According to rev-vdW-DF2, hexagonal ZnAl2GeO6 in P-6m2 (at 1.5 GPa) has a computed band gap of 0.0 eV. According to HSEsol, monoclinic B2NP in Cm has a computed band gap of 0.0 eV. According to PW91, rhombohedral GaBAs2 in R3m (at 12 GPa) has a computed band gap of 0.0 eV. According to r2SCAN, monoclinic HfZrSn2S8 in C2/m (+1% uniaxial strain along [010]) has a computed band gap of 0.7 eV. At the MS2 level, hexagonal Na3Sb in P63/mmc shows a computed band gap of 0.9 eV. In experiments on it, the band gap is 1.1 eV (hexagonal, Na3As type, n-type). According to HSE06@PBE, trigonal Hg2Zn6S7Se in P3m1 (+2% biaxial strain in the (11-20) plane) has a computed band gap of 1.5 eV. According to revTPSS, tetragonal Si5C in I-4m2 has a computed band gap of 0.0 eV. According to PBE+D3(BJ), cubic bismuth monoiodide (BiI) in Fm-3m has a computed band gap of 0.0 eV. Experimentally, BiI (C2/m) has a band gap of 0.17 eV (roughly, a direct gap, at 80 K, by angle-resolved photoemission, on a single crystal). According to GW (G₀W₀@PBE), galena (lead sulfide) in Fm-3m (+3.6% uniaxial strain along [111]) has a computed band gap of 0.6 eV. When unstrained PbS (Fm-3m) is measured, the band gap is 0.41 eV (bulk). According to vdW-DF-cx, shandite-type Co3Sn2S2 (no spin) has a computed band gap of 0.0 eV. In the lab, Co3Sn2S2 (R-3m) shows a band gap of 0 eV (a metal, no gap). At the r2SCAN level, rhombohedral ordered Mg0.5Zn0.5O in R-3m (-2.25% uniaxial strain along [0001], other dimensions held) shows a computed band gap of 3.6 eV. Experiment gives Mg0.5Zn0.5O (alloy, P63mc) a band gap of 4.5 eV (film). At the HSE06@PBE level, tetragonal Y3Si6N11 in P4bm (at 4.5 GPa) shows a computed band gap of 4.4 eV. According to PBE+D3(BJ), hexagonal Ag2Pb in P6/mmm has a computed band gap of 0.0 eV. According to GW (G₀W₀@PBEsol), wurtzite gallium phosphide in P6_3mc has a computed band gap of 2.0 eV. In the lab, GaP (wurtzite, P63mc) shows a band gap of 2.13 eV (nanostructure, 4 K). According to LDA, BaSrTi2O6 in P4/mmm (+3% biaxial strain in the (001) plane, other dimensions held) has a computed band gap of 1.6 eV. As measured, BaSrTi2O6 (alloy, Pm-3m) has a band gap of 3.46 eV (film, optical absorption edge). According to PBE, cubic cobalt orthosilicate (Co2SiO4) in Fd-3m (+0.5% biaxial strain in the (001) plane) has a computed band gap of 0.0 eV. According to PBEsol, CoNi2Al3 in P4/mmm (+4.5% shear strain between [100] and [001]) has a computed band gap of 0.0 eV. At the HSE06@PBE level, tetragonal ordered Hf0.5Zr0.5O2 in P-4m2 (+3% uniaxial strain along [110]) shows a computed band gap of 6.0 eV. According to PBE+D3(BJ), monoclinic GaB5N4P2 in Cm (at 0.5 GPa) has a computed band gap of 0.7 eV. At the PBEsol level, monoclinic Zr7NiSi8 in Pm shows a computed band gap of 0.0 eV. According to PBEsol, monoclinic ordered In0.75Ga0.25N in Pm (+1% uniaxial strain along [010]) (remark: doubtful: the gap is so narrow that the bands may be crossed or inverted) has a computed band gap of 0.1 eV. At the PBE+U level, tetragonal ordered SnS0.5Te0.5 in P4/mmm (on the lattice of Pb2STe) shows a computed band gap of 0.0 eV. According to rVV10, orthorhombic titanium(III) oxychloride (TiOCl) in Pmmn (+3% biaxial strain in the (001) plane, other dimensions held) has a computed band gap of 0.0 eV. When unstrained TiOCl (Pmmn) is measured, the band gap is 1.8 eV (bulk). According to revPBE, CuAu-ordered GaAs0.5Sb0.5 (+3% biaxial strain in the (001) plane) has a computed band gap of 0.0 eV. When unstrained GaAs0.5Sb0.5 (alloy, F-43m) is measured, the band gap is 0.81 eV. At the LDA level, orthorhombic TaRuIrCo in Pmmm (-0.8% uniaxial strain along [100]) shows a computed band gap of 0.0 eV. According to PBEsol, rhombohedral V2RuCoSi2 in R-3m (-1.5% biaxial strain in the (0001) plane) has a computed band gap of 0.0 eV. According to PBE, tetragonal La2ScAlO6 in P4/mmm has a computed band gap of 3.1 eV. According to r2SCAN, Y2Pd2Pb in P4/mbm (+1% uniaxial strain along [001], other dimensions held) has a computed band gap of 0.0 eV. According to PBE+D3, trigonal Li2SnN2 in P-3m1 (+1.5% uniaxial strain along [0001]) has a computed band gap of 1.7 eV. According to HSE06@PBE, PbCd6HgSe8 in Pm (+1% biaxial strain in the (001) plane) has a computed band gap of 0.8 eV. According to r2SCAN, Sn3SSe2 in P-3m1 (at 3 GPa) has a computed band gap of 0.0 eV. According to HSE03, monoclinic BaGa2As2 in P2_1/c has a computed band gap of 1.6 eV.